ZnMn2O4 (I41/amd) by RPBE (remark: without LO-TO splitting) => ω_max(Γ) 622 cm^-1 [experiment: highest zone-centre phonon 679 cm⁻¹ (tetragonal spinel, ceramic, 300 K, micro-Raman scattering)]
trigonal rubidium iron molybdate (RbFeMo2O8) (P-3m1) by optB88-vdW (remark: without LO-TO splitting) => ω_max(Γ) 930 cm^-1